Computed values

Crystal  Space group  Case  Method  Remark  Result  experimental value
Hf2Cu6C  Fm-3m  -  DFT (PBEsol)  -  lowest ω_opt(Γ) (< 0 if imaginary) -39.93 cm^-1  -
Cu3HgZn  C2/c, monoclinic  -  DFT (PBEsol)  -  ΔHf 0.0 eV atom⁻¹  -
Na2AgAuTe2  Ama2, orthorhombic  -  HSE06 hybrid DFT  -  theoretical band-gap energy 0.4 eV  -
Mg4Au3In  P4/mmm, tetragonal  -  r2SCAN meta-GGA  -  ΔHf -0.5 eV atom⁻¹  -
Pb4Sn2Se5Te  P3m1, trigonal  +3.6% shear strain between [1-100] and [11-20]  HISS  -  theoretical band-gap energy 0.2 eV  -
Fe6PtPdIr2  P4mm, tetragonal  -  HSE06 hybrid DFT  not the ground state; doubtful: it relaxed to a cell whose proportions differ from the given one's by over 8%  density of states N(E) averaged over approximately EF ± 0.2 eV 0.250 states/eV per atom; spin polarization ratio near the Fermi energy -18.77 %; largest atomic spin magnetic moment 3.652 Bohr magnetons  -
Mg2Pb3GeSn2Te8  C2/m  -  HSE06 hybrid DFT  -  average of the 6 shortest interatomic distances from the Te site 3.141 Å  -
SrCa4Ag5  P4/mmm, tetragonal  +1% biaxial strain in the (001) plane, other dimensions held  HSE06 hybrid DFT  doubtful  density of states N(E) averaged over approximately EF ± 0.2 eV 0.613 states/eV per atom  -
BaO6Br2  C2/c, monoclinic  -  SevenNet-0 (machine-learned potential)  doubtful: it relaxed to a cell whose proportions differ from the given one's by over 8%  ΔHf -0.8 eV atom⁻¹  formation enthalpy -752.7 kJ/mol, or -0.8668 eV/atom (compiled standard thermochemical table)
CuMnO2  P-1  -0.5% uniaxial strain along [100]  DFT (PBEsol)  -  net magnetic moment μ 0.0 μB/atom  -
HfPt2Se3Te3  P31m, trigonal  -  rev-vdW-DF2  -  theoretical band-gap energy 0.3 eV  -
MgSc2O4  Cmce, orthorhombic  on the lattice of MgLu2O4  AM05  -  electron band mass 1.18 mₑ  -